Calculated properties

PbAlLa<sub>6</sub> in P4/mmm
functional: PET-OMat-S (machine-learned potential)
average volume per atom: 32 A^3/atom

AlTi<sub>4</sub>C<sub>2</sub>As in P-6m2
functional: DFT (PBEsol)
average volume per atom: 13 A^3/atom

NaCl-type AgCl, NaCl-type starting structure
functional: PET-OMAD-S+D3(BJ) (machine-learned potential)
average volume per atom: 19 A^3/atom
measured: volume = 21.33 Å³/atom (diffraction)

2H-WSe2 in P63/mmc, +1% biaxial strain in the (0001) plane
functional: PET-OMat-S+D3(BJ) (machine-learned potential)
average volume per atom: 20 A^3/atom
measured: unstrained WSe2 (P63/mmc): volume = 20.26 Å³/atom (diffraction)

cubic perovskite CaSnO3 in Pm-3m
functional: DFT (PBEsol)
average volume per atom: 13 A^3/atom
measured: volume = 10.97 Å³/atom (diffraction)

AlGa<sub>3</sub>As<sub>4</sub> in R3m, uniaxial [1-100] strain of +1%
functional: DFT (PBEsol)
average volume per atom: 23 A^3/atom

YNa<sub>5</sub>Se<sub>2</sub>S<sub>2</sub> in P2<sub>1</sub>
functional: DFT (PBEsol)
average volume per atom: 25 A^3/atom

TeSeMoO<sub>9</sub> in Amm2
functional: SevenNet-l3i5 (machine-learned potential)
average volume per atom: 14 A^3/atom

TaTiSiGe in Pmmm, biaxial ε<sub>∥</sub> = +1.5%, (001) plane
functional: PET-OMat-S (machine-learned potential)
average volume per atom: 16 A^3/atom

Mo4S7Se in P3m1, -1.5% biaxial strain in the (0001) plane
functional: GFN1-xTB (tight binding)
remark: doubtful: it relaxed to a cell whose proportions differ from the given one's by over 8%
average volume per atom: 18 A^3/atom

BiCs<sub>3</sub> in P6<sub>3</sub>/mmc
functional: DFT (PBE)
average volume per atom: 58 A^3/atom

Nb<sub>3</sub>Ta<sub>4</sub>C<sub>7</sub> in R-3m, biaxial ε<sub>∥</sub> = -2%, (0001) plane
functional: PET-OMat-S (machine-learned potential)
average volume per atom: 11 A^3/atom

BiCdFeSr in I4/mmm
functional: DFT (PBEsol)
average volume per atom: 26 A^3/atom

Fe<sub>2</sub>CuAuSb<sub>2</sub> in P-4m2
functional: DFT (PBE)
average volume per atom: 17 A^3/atom

GaBN2 in Pmm2
functional: vdW-DF
average volume per atom: 13 A^3/atom

TiTaN in P4/nmm, biaxial ε<sub>∥</sub> = +1%, (100) plane
functional: r2SCAN meta-GGA
average volume per atom: 13 A^3/atom

SnSSe in Cc, uniaxial [010] strain of -1.6%
functional: r2SCAN meta-GGA
average volume per atom: 30 A^3/atom

BiScO<sub>2</sub>Te in I4mm
functional: DFT (PBE)
average volume per atom: 19 A^3/atom

CaO, biaxial ε<sub>∥</sub> = +1%, (001) plane
functional: WC
average volume per atom: 14 A^3/atom
measured: unstrained CaO (Fm-3m): volume = 13.97 Å³/atom (293 K, diffraction)

Ti<sub>2</sub>SrBaO<sub>6</sub> in Cm
functional: DFT (PBE)
average volume per atom: 13 A^3/atom

monoclinic NaOH
functional: DFT (PBE)
average volume per atom: 11 A^3/atom
measured: volume = 10.98 Å³/atom (diffraction)

BaAu2Se2 in I4/mmm
functional: PET-OMat-S (machine-learned potential)
average volume per atom: 25 A^3/atom

β-Si<sub>3</sub>N<sub>4</sub> in P6<sub>3</sub>/m, uniaxial [0001] strain of +0.75%
functional: DFT (PBE)
average volume per atom: 11 A^3/atom
measured: unstrained Si3N4 (P63/m): volume = 10.39 Å³/atom (200 K, diffraction)

MnS in Cmc2<sub>1</sub>
functional: PET-OMat-S+D3(BJ) (machine-learned potential)
remark: doubtful
average volume per atom: 22 A^3/atom
measured: MnS (F-43m): volume = 21.95 Å³/atom (diffraction)